Simulation summary

Compound, Space group, System, experimental value, Method, Result
B2 MgAu, Pm-3m, -, -, PET-OMAD-S (machine-learned potential), Poisson's ratio (Hill average) 0.335; longitudinal speed of sound in a polycrystal 3.464 km/s; transverse speed of sound in a polycrystal 1.726 km/s; elastic Debye temperature 223.2 K
NbO, Pm3̄m, -, "Debye temperature = 657 K (ordered defect NaCl, calorimetric, extrapolated to 0 K)", DFT (PBEsol), Poisson's ratio (Hill average) 0.246; longitudinal speed of sound in a polycrystal 8.078 km/s; transverse speed of sound in a polycrystal 4.689 km/s; elastic Debye temperature 671.6 K
Ge, -, at 2 GPa, "Ge (Fd-3m) at ambient pressure: Poisson's ratio = 0.28, longitudinal speed of sound = 5.41 km/s, transverse speed of sound = 3.1 km/s (293 K), Debye temperature = 366 K (calorimetric, low-temperature limit)", DFT (PBEsol), Poisson's ratio (Hill average) 0.233; longitudinal speed of sound in a polycrystal 5.157 km/s; transverse speed of sound in a polycrystal 3.043 km/s; elastic Debye temperature 357.3 K
GaP, -, +1.2% biaxial strain in the (001) plane, "unstrained GaP (F-43m): Poisson's ratio = 0.31 (single crystal), longitudinal speed of sound = 6.33 km/s, transverse speed of sound = 3.75 km/s; unstrained GaP (cubic, F-43m): Debye temperature = 445 K (300 K)", DFT (PBEsol), Poisson's ratio (Hill average) 0.232; longitudinal speed of sound in a polycrystal 6.042 km/s; transverse speed of sound in a polycrystal 3.571 km/s; elastic Debye temperature 431.4 K
zinc-blende InP, F-43m, +1.5% uniaxial strain along [001], "unstrained InP (F-43m): Poisson's ratio = 0.292 (isotropic average of measured elastic constants), longitudinal speed of sound = 5.16 km/s, transverse speed of sound = 3.1 km/s, Debye temperature = 425 K", DFT (PBEsol), Poisson's ratio (Hill average) 0.289; longitudinal speed of sound in a polycrystal 4.779 km/s; transverse speed of sound in a polycrystal 2.602 km/s; elastic Debye temperature 293.8 K
cubic BAs, F-43m, -, "Poisson's ratio = 0.22 (cubic), microindentation hardness = 19 GPa, Debye temperature = 800 K (zincblende)", DFT (PBE), Poisson's ratio (Hill average) 0.140; Vickers hardness (empirical estimate) 18.89 GPa; longitudinal speed of sound in a polycrystal 7.661 km/s; transverse speed of sound in a polycrystal 4.958 km/s; elastic Debye temperature 672.2 K
rock-salt CsBr, -, -, "CsBr (CsCl structure, Pm-3m): Debye temperature = 149 K (298 K, from elastic constants); CsBr (CsCl type, Pm-3m): longitudinal speed of sound = 2.478 km/s (single crystal, 298 K, Hill average of single-crystal constants, ultrasonic pulse), transverse speed of sound = 1.413 km/s (single crystal, 286 K, Hill average of single-crystal constants, ultrasonic pulse); CsBr (Pm-3m): Poisson's ratio = 0.259 (polycrystal, 300 K, Hill average computed from single-crystal elastic constants)", DFT (PBE), Poisson's ratio (Hill average) 0.288; longitudinal speed of sound in a polycrystal 2.217 km/s; transverse speed of sound in a polycrystal 1.210 km/s; elastic Debye temperature 108.8 K
zinc-blende GaN, F4̄3m, -, "Knoop hardness = 1830 kgf/mm² (zincblende); GaN (P63mc): Poisson's ratio = 0.183 (298 K), longitudinal speed of sound = 7.8 km/s (from the single-crystal elastic constants), transverse speed of sound = 4.44 km/s (from the single-crystal elastic constants), Debye temperature = 600 K (298 K)", DFT (PBEsol), Poisson's ratio (Hill average) 0.264; Vickers hardness (empirical estimate) 15.88 GPa; longitudinal speed of sound in a polycrystal 7.330 km/s; transverse speed of sound in a polycrystal 4.151 km/s; elastic Debye temperature 610.8 K
CsCl-type TiOs, -, -, -, DFT (PBEsol), Poisson's ratio (Hill average) 0.276; longitudinal speed of sound in a polycrystal 5.787 km/s; transverse speed of sound in a polycrystal 3.220 km/s; elastic Debye temperature 439.5 K
PbF2, Fm-3m, at 5 GPa, "PbF2 (cubic, Fm-3m) at ambient pressure: Debye temperature = 219 K; PbF2 (fluorite, Fm-3m) at ambient pressure: Poisson's ratio = 0.333 (single crystal, 300 K, Hill average of single-crystal constants, ultrasonic pulse), longitudinal speed of sound = 3.407 km/s (298 K, Hill average of single-crystal elastic constants, resonance), transverse speed of sound = 1.72 km/s (polycrystal)", DFT (PBEsol), Poisson's ratio (Hill average) 0.388; longitudinal speed of sound in a polycrystal 3.957 km/s; transverse speed of sound in a polycrystal 1.692 km/s; elastic Debye temperature 225.4 K
rock-salt BaO, Fm-3m, -, "Poisson's ratio = 0.282 (rock salt, 280 K, adiabatic, Hill average of single-crystal constants, ultrasonic pulse), longitudinal speed of sound = 4.489 km/s (rock salt, 280 K, adiabatic, Hill average of single-crystal constants, ultrasonic pulse), transverse speed of sound = 2.436 km/s (rock salt, single crystal, 298 K, Hill average from single-crystal constants, ultrasonic pulse), Debye temperature = 297 K (rock salt, 296 K, from elastic constants, Hill average of single-crystal constants)", DFT (PBEsol), Poisson's ratio (Hill average) 0.288; longitudinal speed of sound in a polycrystal 4.611 km/s; transverse speed of sound in a polycrystal 2.515 km/s; elastic Debye temperature 303.0 K
NiAsSe, P213, -, -, DFT (PBEsol), Poisson's ratio (Hill average) 0.277; longitudinal speed of sound in a polycrystal 5.292 km/s; transverse speed of sound in a polycrystal 2.938 km/s; elastic Debye temperature 385.9 K